At the PET-OMat-S (machine-learned potential) level, Ti3Nb2AlRu6 in C2/m shows an average volume per atom of 15.0 Å^3/atom.

At the r2SCAN+SOC level, Hf2Ta3VC6 in P3m1 shows an average volume per atom of 11.2 Å^3/atom.

At the r2SCAN+D3(BJ) level, LiBeAs in P-6m2 shows an average volume per atom of 13.9 Å^3/atom. Experimentally, LiBeAs (P4/nmm) has a volume of 14.57 Å³/atom (diffraction).

According to SOGGA, ordered CuZn2Ge0.5Si0.5 in P-6m2 has an average volume per atom of 14.3 Å^3/atom.